Calculations on Ba4MgCdBi4 in Cm with r2SCAN meta-GGA yield a CBM effective mass of 0.10 m0.

Calculations on SrZn$_{3}$O$_{4}$ in Pm$\bar{3}$m, no. 221 with HSE06 hybrid DFT yield a computed bandgap of 1.57 eV.

With HSE03, we obtain for LaZn$_{4}$In in Cmmm, no. 65 (on the lattice of LaCu4In) a near-Fermi-level density of states (DOS, window half-width ≈ 0.2 eV) of 0.231 states/eV per atom.

With LAK, we obtain for LiCdCl3 in Pm-3m an average volume per atom of 28.3 Å³ per atom.

With DFT (PBEsol), we obtain for Al$_{3}$GaC$_{2}$O$_{2}$ in Fmm2, no. 42 an E$_{f}$ of -1.10 eV per atom.

Calculations on Cd$_{4}$HgTe$_{5}$ in I$\bar{4}$, no. 82 with r2SCAN meta-GGA yield a frequency of the lowest Γ-point optical mode (negative values denote imaginary frequencies) of 31.27 cm^-1, an average κ$_{L}$ at 300 K of 1.909 W/(m·K), a lattice thermal conductivity κ$_{⊥}$ (normal to c) at 300 K of 1.960 W/(m·K), a c-axis component of the lattice thermal conductivity tensor at 300 K of 1.806 W/(m·K) and a directionally averaged lattice thermal conductivity at 300 K without isotope scattering of 1.918 W/(m·K).

With DFT (PBEsol), we obtain for rutile PbO$_{2}$ (+0.5% biaxial strain in the (110) plane) (remark: without LO-TO splitting) a highest phonon wavenumber at q = 0 (without LO–TO splitting) of 606 cm^-1. Experimentally, unstrained PbO2 (P42/mnm) has a highest zone-centre phonon of 653 cm⁻¹ (Raman).

With r2SCAN meta-GGA, we obtain for NaRhS$_{2}$ in P$\bar{3}$m1, no. 164 (-1% uniaxial strain along [11-20]) an ε(0) of 11.9.

With DFT (PBEsol), we obtain for HfTaCu in P4/nmm, no. 129 (remark: doubtful) an intraband plasma frequency ω$_{p}$ (E ∥ c) of 2.982 eV.

Calculations on Cd$_{6}$HfO$_{8}$ in Fm$\bar{3}$m, no. 225 (on the lattice of Ca6HfO8) with HISS yield a computed E$_{g}$ (direct) of 2.312 eV.

With DFT (PBEsol), we obtain for Ba$_{4}$SeTe$_{3}$ in Cmmm, no. 65 a shear sound speed (polycrystalline) of 1.899 km/s and an elastic-constant Debye temperature T$_{D}$ of 183.7 K.

With r2SCAN meta-GGA, we obtain for CuAg$_{2}$C$_{3}$N$_{3}$Se$_{2}$S in Cm, no. 8 a ρ of 3.406 g/cm³, a mean nearest-neighbour distance of 1.548 Å, a lattice parameter along the a axis of 7.322 Å, a lattice parameter b of 12.76 Å, a unit-cell edge length c of 6.117 Å and an angle β between the conventional lattice vectors a and c of 110.9 degrees.

Calculations on GaBr$_{2}$I in P6$_{3}$/mmc, no. 194 (-1.5% biaxial strain in the (11-20) plane, other dimensions held) with HSE06 hybrid DFT yield a computed bandgap of 1.71 eV.

Calculations on TlGaSSe in P6$_{3}$mc, no. 186 (+2.4% biaxial strain in the (0001) plane) with r2SCAN+D3(BJ) yield a computed bandgap of 0.23 eV.

Calculations on Ti$_{3}$Mo$_{2}$Pt in P4/mmm, no. 123 with EAM (force field) yield a Voigt–Reuss–Hill shear modulus of 68.24 GPa, a Hill-averaged Young's modulus of 181.0 GPa, a C11 of 233.7 GPa, a C12 of 142.3 GPa, a C13 of 146.7 GPa and a C33 of 224.7 GPa.

Calculations on CaMg2BiAs in P3m1 with r2SCAN meta-GGA yield an average volume per atom of 26.6 Å³ per atom.